First-principles data

[PET-MAD-S 1.6 (machine-learned potential)] BaSrPb2Se4 (space group P2/m): softest optical mode frequency at q = 0 (negative if unstable) = 31.85 1/cm
[r²SCAN+D3(BJ)] LuOBr (space group Pmmn), on the lattice of ScOBr: average nearest-neighbor distance = 2.321 Å, mean Lu-site bond distance (CN = 4) = 2.168 Å
[DFT (PBEsol)] Nd2Ru2Al (space group Immm), at 5 GPa: average volume per atom = 18.8 A^3/atom
[PET-MAD-S 1.6 (machine-learned potential)] Zr4TiTaN6 (space group Amm2), +1% biaxial strain in the (100) plane: elastic strain energy = 4.210 meV per atom, average of the two in-plane principal stresses (tension taken as positive) = 5.649 GPa
[DFT (PBEsol)] Fe2In (space group P-3m1), on the lattice of Fe2Al: electronic DOS in a window of about ±0.2 eV centered on the Fermi energy = 0.575 states/eV per atom, avg. Fermi velocity v_F = 4.578 10⁵ m/s, spin polarization P close to the Fermi level = -27.61 %, polycrystalline shear modulus in the Voigt-Reuss-Hill approximation = 87.52 GPa, E_VRH = 240.4 GPa, stiffness matrix element C11 = 495.1 GPa
[DFT (PBEsol)] ordered Al0.5Ga0.5N (space group P3m1): average volume per atom = 10.9 A^3/atom
[r2SCAN meta-GGA] C6H28N6S6Sn2 (space group P-1): ΔH_f = -0.30 eV atom⁻¹
[HSE03] ZrTiV3Ni (space group R3m): calculated energy gap = 0.00 eV
[DFT (PBEsol)] CdIn8 (space group I4/mmm): ΔH_f = 0.01 eV atom⁻¹
[r2SCAN meta-GGA] Ti5Au (space group C2/m): electronic DOS in a window of about ±0.2 eV centered on the Fermi energy = 1.548 states/eV per atom
[DFT (PBEsol)] Fe13Ge3 (space group Pm-3m), +1.5% biaxial strain in the (001) plane, other dimensions held: average nearest-neighbor distance = 2.449 Å, minimum first-shell coordination distance d_min of Fe = 2.437 Å, longest Fe bond length in the first coordination shell = 2.485 Å
[DFT (PBEsol)] HgCd3Zn4Te8 (space group R3m): average electron effective mass = 0.05 m_e
[r2SCAN meta-GGA] CaLa2RhO6 (space group R-3), -1.5% biaxial strain in the (0001) plane: strain along the (0001) plane normal = 1.391 %
[rev-vdW-DF2] ScBr2I (space group C2/m), -1.2% biaxial strain in the (001) plane: average electron effective mass = 1.11 m_e
[r2SCAN meta-GGA] La3B2C2N2 (space group C2/m), -1% biaxial strain in the (100) plane: longest La bond length in the first coordination shell = 2.850 Å, strain along the (100) plane normal = 0.527 %
[PBEsol+SOC] C18H19Cl2FeN6O3S2 (space group Cc): net magnetization = 0.02 μB per atom
[r²SCAN+D3(BJ)-ATM] C3H20N4O10 (space group Fmm2), at 4 GPa: average volume per atom = 7.0 A^3/atom [observed: C3H20N4O10 (Fmm2) at ambient pressure: volume 8.10 Å³/atom (diffraction)]
[r2SCAN meta-GGA] Mg4Bi2N (space group I4/mmm): electronic DOS in a window of about ±0.2 eV centered on the Fermi energy = 0.358 states/eV per atom, polycrystalline shear modulus in the Voigt-Reuss-Hill approximation = 21.74 GPa, E_VRH = 58.30 GPa, stiffness matrix element C11 = 86.32 GPa, stiffness matrix element C12 = 59.19 GPa, stiffness matrix element C13 = 39.32 GPa
[optB88-vdW] vacancy-ordered double perovskite Cs2TeI6 (remark: doubtful: it includes the strain energy of another functional's geometry): ΔH_f = -1.21 eV atom⁻¹
[vdW-DF3-opt2] Pb3HgS4 (space group P4/mmm) (remark: doubtful: it includes the strain energy of another functional's geometry): ΔH_f = -0.51 eV atom⁻¹
[HISS] MnO3Cl (space group Cmc21), at 4 GPa: calculated E_g (direct) = 3.343 eV
[N12-SX] AlB3N2P2, freestanding sheet (remark: doubtful): CBM depth below vacuum = 3.19 eV
[r2SCAN meta-GGA] Hf4ZnGaN2 (space group P-6m2), +1% uniaxial strain along [11-20]: average volume per atom = 15.4 A^3/atom
[MACE-MPA-0 (machine-learned potential)] Hf3Zr2N4 (space group C2/m), +2.4% biaxial strain in the (001) plane: average volume per atom = 13.6 A^3/atom
[HSE06 hybrid DFT] SnSe (space group P21/m), -2% uniaxial strain along [100]: calculated E_g (direct) = 0.865 eV, m_h* (harmonic average over directions) = 0.127 m_e [observed: unstrained SnSe (Pnma): smallest direct gap 1.3 eV; unstrained SnSe (orthorhombic, distorted NaCl, Pnma): hole mass 0.15 m_e]
[r2SCAN meta-GGA] MoRh (space group P4/mmm), -2.4% biaxial strain in the (001) plane, other dimensions held: electronic DOS in a window of about ±0.2 eV centered on the Fermi energy = 0.481 states/eV per atom, avg. Fermi velocity v_F = 7.933 10⁵ m/s, elastic strain energy = 37.01 meV per atom, average of the two in-plane principal stresses (tension taken as positive) = -18.02 GPa
[r²SCAN+rVV10] Y3Rh2PdIn3 (space group P-62m): electronic DOS in a window of about ±0.2 eV centered on the Fermi energy = 0.568 states/eV per atom
[DFT (PBEsol)] Co2Ni2AlSn (space group Pmc2_1): average volume per atom = 12.3 A^3/atom
[r2SCAN meta-GGA] TiTaO4 (space group I-4m2), +0.8% biaxial strain in the (001) plane: strain along the (001) plane normal = -1.067 %
[r2SCAN meta-GGA] PbGe3O8 (space group C2/m), +0.8% uniaxial strain along [010]: m_h* (harmonic average over directions) = 1.446 m_e, elastic strain energy = 0.680 meV per atom, uniaxial stress (tension positive) = 2.793 GPa
[PET-OMat-S (machine-learned potential)] Rb2SnSeTe (space group P2_1/m): polycrystalline shear modulus in the Voigt-Reuss-Hill approximation = 5.08 GPa, E_VRH = 13.26 GPa, Hill-averaged Poisson ratio = 0.305, longitudinal sound velocity v_l (polycrystalline) = 2.214 km/s, transverse elastic wave velocity in the polycrystal = 1.173 km/s, Debye temperature from elastic wave velocities = 110.0 K
[r2SCAN meta-GGA] CeFe2Al3 (space group P6/mmm) (remark: not the ground state; doubtful): net magnetization = 0.73 μB per atom